DFT results

Q: What does DFT (r2SCAN) give for Ge1 Ni4 O8 Ti1 [F-43m, cubic]?
A: The cell volume per atom is 10.1 Å³ per atom.

Q: What does DFT (r2SCAN) give for κ-Co3AlC [Pm-3m, cubic]?
A: The cell volume per atom is 10.3 Å³ per atom.

Q: What does DFT (r2SCAN) give for ordered Sr0.875Ca0.125RhTeO6 [C2, monoclinic]?
A: The cell volume per atom is 13.9 Å³ per atom.

Task: estimate the r2SCAN+rVV10 result for chalcopyrite LiInTe2 [I-42d].
Answer: cell volume per atom 32.8 Å³ per atom

Q: What does DFT (r2SCAN) give for ordered GdGa0.875Al0.125O3 [P-1, triclinic]?
A: The cell volume per atom is 11.1 Å³ per atom.

Q: What does r2SCAN+rVV10 give for the copper aluminum tin sulfide CuAlSnS4 [Imma, orthorhombic]?
A: The cell volume per atom is 18.8 Å³ per atom.

Q: What does DFT (r2SCAN) give for Ge1 La1 N1 Ru2 [Cmcm, orthorhombic]?
A: The cell volume per atom is 16.3 Å³ per atom.

Q: What does DFT (r2SCAN) give for the lead zirconium tantalum oxide Pb15Zr16TaO48 [P1, triclinic]?
A: The cell volume per atom is 14.6 Å³ per atom.

Q: What does r2SCAN+rVV10 give for Y8As4S3 [C2/m]?
A: The cell volume per atom is 24.1 Å³ per atom.

Q: What does r2SCAN+rVV10 give for F1 La1 S1 [P4/nmm, tetragonal]?
A: The cell volume per atom is 18.9 Å³ per atom.
Experiment gives it a volume of 19.09 Å³/atom (diffraction).

Task: estimate the r2SCAN+rVV10 result for orthorhombic GeS2 [Fdd2, orthorhombic].
Answer: cell volume per atom 25.3 Å³ per atom
When GeS2 (Fdd2) is measured, the volume is 24.82 Å³/atom (diffraction).

Task: estimate the r2SCAN+rVV10 result for SF4 [P212121].
Answer: cell volume per atom 13.9 Å³ per atom